DFT results

* sodium cuprate(III) (NaCuO₂) (C2/m), (010) slab, film thickness 6.9 Å: WC ionization energy 4.09 eV
* WSSe, W_S× center in a sheet, 36 atoms per supercell: PBE (remark: doubtful) ionization energy 4.10 eV
* KO₄Br (I4₁/a), (001) slab, film thickness 13.0 Å: HSE06@PBE ionization energy 9.00 eV
* rutile TiO2 (P42/mnm), (110) surface, 9.6 Å film: LDA ionization energy 7.72 eV; vs experimental value: ionisation energy 8.2 eV ((110) face)